First-principles data

zinc-blende AlAs in F-43m; RPBE; frequency of the highest optical mode at Γ with LO–TO splitting 376 cm^-1; zone-centre longitudinal optic mode frequency 376 cm^-1; vs experiment: zone-centre LO phonon = 12.1 THz (cubic)
double perovskite Ca2InNbO6; r2SCANh; volume per atom 12.4 Å^3/atom; vs experiment: volume = 12.52 Å³/atom (diffraction)
L21 Co2MnSi; revTPSS; magnetic moment 1.25 μB/atom; vs experiment: saturation moment per atom = 1.275 μB (L2_1 full Heusler)
TlBiS2 in #166; DFT (r2SCAN); atomization energy per atom 3.06 eV/atom
Na2SrGeS4 in R3c; MS2; volume per atom 23.2 Å^3/atom; vs experiment: volume = 23.15 Å³/atom (296 K, diffraction)
cubic GeTe in Fm-3m; r2SCAN0; enthalpy of formation 0.05 eV/atom; vs experiment: GeTe (R3m): formation enthalpy = -7.8 kcal/mol (298 K)
chalcopyrite CuGaTe2 in #122; DFT (r2SCAN); bulk modulus 55 GPa; vs experiment: bulk modulus = 51.5 GPa (from speeds of sound)
Na2Ga2GeS6 in #43; revPBE+D3; volume per atom 22.6 Å^3/atom; vs experiment: volume = 23.31 Å³/atom (293 K, diffraction)
CaCu5-type LaNi5; rev-vdW-DF2; spin moment at the Ni site 0.35 Bohr magnetons
half-Heusler HfCoSb; r2SCANh; volume per atom 18.1 Å^3/atom
dhcp La in #194; HSEsol; magnetic moment 0.00 μB/atom
diopside (CaMgSi2O6); optB86b-vdW; volume per atom 11.1 Å^3/atom; vs experiment: volume = 10.97 Å³/atom (diffraction)
CaTi2O4-type MgCr2O4; BEEF-vdW; enthalpy of formation -2.18 eV/atom; vs experiment: MgCr2O4 (Fd-3m): formation enthalpy = -1778 kJ/mol (298 K)
B2 LuIr; hybrid DFT (HSE06); volume per atom 18.8 Å^3/atom; vs experiment: volume = 18.46 Å³/atom (diffraction)
BaB6 in #221; DFT (r2SCAN); enthalpy of formation -0.48 eV/atom; vs experiment: formation enthalpy = -79.6 kcal/mol (298 K)
Fe2CoGa in F-43m; DFT (LDA); spin moment at the Fe site 2.44 Bohr magnetons; spin moment at the Co site 0.99 Bohr magnetons
half-Heusler LiCdP in F-43m; hybrid DFT (HSE06); volume per atom 18.8 Å^3/atom
calcite-type FeCO3; AM05, under hydrostatic pressure; bulk modulus 111 GPa; vs experiment: bulk modulus = 123.7 GPa (siderite, adiabatic)
orthorhombic perovskite LaGaO3; B3LYP; bulk modulus 164 GPa; vs experiment: bulk modulus = 165 GPa (second-order Birch-Murnaghan fit to published V-P data)
CrOCl in #59; revPBE+D3, Reuss's bound, as under hydrostatic pressure; bulk modulus 29 GPa; vs experiment: bulk modulus = 29 GPa (orthorhombic FeOCl-type layered ambient phase, single crystal, single-crystal x-ray diffraction in diamond anvil cell)
wolframite-type MgWO4; DFT-PBE; enthalpy of formation -2.43 eV/atom; vs experiment: formation enthalpy = -345.2 kcal/mol (298 K)
Mn5Si3O12 in #230; BLYP; enthalpy of formation -2.09 eV/atom
antifluorite Li2S in Fm-3m; hybrid DFT (HSE06); volume per atom 15.3 Å^3/atom; vs experiment: volume = 15.62 Å³/atom (diffraction)
rock-salt NiO; PBE0; ε∞ 5.05; vs experiment: electronic permittivity = 5.4